Computed values

Compound; Symmetry; Case; expt.; Functional; Remark; Result
cubic Sc3AlO; Pm-3m; -; -; r²SCAN-L; -; volume per atom 16.6 Å³ per atom
orthorhombic niobium(IV) carbide; Immm; -; NbC (Fm-3m): bulk modulus = 300 GPa (ultrasonic); PET-OMat-S (machine-learned potential); -; B0 285 GPa
Ga4BP4Sb; R3m; -; -; BLYP; -; density of electronic states g(E) within roughly 0.2 eV on either side of the Fermi level 0.074 states/eV per atom
Co3CuSe4S4; C2/m; +1.5% shear strain between [010] and [100]; -; EV93; -; density of electronic states g(E) within roughly 0.4 eV on either side of the Fermi level 0.599 states/eV per atom
trigonal Pb2NiF6; P-3m1; -; -; MN15; -; maximum site-projected spin moment 1.751 μ_B
D019 MoCo3; -; -0.5% biaxial strain in the (0001) plane; -; PBEsol+SOC; -; total magnetic moment per atom 0.21 Bohr magnetons per atom
monoclinic YAlPAs; Cm; -; -; SCAN+rVV10; -; E_f -0.94 eV atom⁻¹
rhombohedral Sr2TaZrO6; R-3; -; -; HSE; -; calculated band-gap energy 0.00 eV
rhombohedral zirconium germanate; R-3m; -; -; r²SCAN; -; E_f -2.37 eV atom⁻¹
monoclinic MgYPd4SnPb; C2/m; at 10 GPa; -; GGA-PBEsol; -; volume per atom 16.9 Å³ per atom
Ru9Co; P-6m2; -; -; GGA-PBEsol; -; total magnetic moment per atom 0.14 Bohr magnetons per atom
orthorhombic IrCo3Si8; Cmmm; -; -; SevenNet-0 (machine-learned potential); -; lowest optical-branch frequency at the BZ center (negative for an imaginary mode) -55.45 1/cm
monoclinic C4Br6; C2/m; -; -; r²SCAN+rVV10; doubtful: it includes the strain energy of another functional's geometry; E_f 0.26 eV atom⁻¹
NbSnS2Se2; P-3m1; -; -; r²SCAN+rVV10; -; density of electronic states g(E) within roughly 0.2 eV on either side of the Fermi level 0.360 states/eV per atom
hexagonal Ni3AuSn2; P6/mmm; P6/mmm order with 67% unlike pairs; -; PBEsol+DMFT; -; "maximum long-time d-shell magnetic moment in the paramagnetic phase 0.096 μ_B; highest instantaneous on-site magnetic moment of the d electrons 0.971 μ_B; quasiparticle mass enhancement 1/Z 1.398"
LaAgIn5; P4/mmm; -2.25% biaxial strain in the (001) plane; -; rev-vdW-DF2; doubtful; density of electronic states g(E) within roughly 0.2 eV on either side of the Fermi level 0.471 states/eV per atom
cubic HfAgF6; Fm-3m; -; -; GGA-PBEsol; -; volume per atom 18.2 Å³ per atom
monoclinic Sr2Ca3Pt2; C2/m; -; -; HSE; -; B0 27 GPa
ilmenite-type LN; R-3; +3.6% shear strain between [1-100] and [0001]; unstrained LiNbO3 (trigonal, R3c): band gap = 4.0 eV; HSE; -; calculated band-gap energy 5.59 eV
TlHF2; P63/mmc; -; -; GGA-PBEsol; -; CBM effective mass 0.59 m₀
W2Mo2S5Te3; P3m1; -0.8% uniaxial strain along [11-20]; -; rev-vdW-DF2; doubtful: the gap is so narrow that the bands may be crossed or inverted; calculated band-gap energy 0.12 eV
hexagonal NaLaNiCuAs2; P-6m2; -; -; PBEsol+DMFT; -; calculated band-gap energy 0.00 eV
4Hb-TaS2; P63/mmc; +1.5% biaxial strain in the (0001) plane; -; LDA+SOC; -; density of electronic states g(E) within roughly 0.4 eV on either side of the Fermi level 0.558 states/eV per atom
AgCuAl2Se4; Pmm2; -; -; B3LYP; doubtful: it includes the strain energy of another functional's geometry; E − E(I-42m ordering) -0.333 meV/atom
CdIn2O4; R3m; -; CdIn2O4 (Fd-3m): volume = 13.75 Å³/atom (diffraction); r²SCAN+D3(BJ); -; volume per atom 13.8 Å³ per atom
cubic TaPt3; Pm-3m; -2% biaxial strain in the (110) plane; -; TM; -; "density of electronic states g(E) within roughly 0.2 eV on either side of the Fermi level 1.102 states/eV per atom; average electron speed at the Fermi level 2.620 10⁵ m/s; E(ε) − E(0) 12.11 meV/atom; ⟨σ∥⟩ (tension positive) -5.796 GPa"
cubic sodium selenoantimonate; -; at 1.5 GPa; -; GGA-PBEsol; doubtful; total (electronic + ionic) dielectric constant 13.5
monoclinic RhCuF6; C2/m; C2/m order with 100% unlike pairs; -; HSE; -; total magnetic moment per atom 0.25 Bohr magnetons per atom
trigonal W4NiRhAl6; P-3m1; -; -; r²SCAN; -; volume per atom 13.9 Å³ per atom
coronene (C24H12); -; at 3 GPa; C24H12 (P21/c): optical gap = 2.8 eV (film, 100 nm, electron energy-loss spectroscopy); r²SCAN+D3(BJ)-ATM; -; calculated band-gap energy 2.27 eV
Gd2S3-type yttrium(III) oxide; -; at 10 GPa; Y2O3 (Ia-3) at ambient pressure: volume = 14.81 Å³/atom (diffraction); GGA-PBEsol; -; volume per atom 11.9 Å³ per atom
γ-GeSe; P63mc; -; GeSe (orthorhombic layered, Pnma): smallest direct gap = 1.21 eV (300 K, photoreflectance); M06-SX; -; calculated smallest direct gap 0.490 eV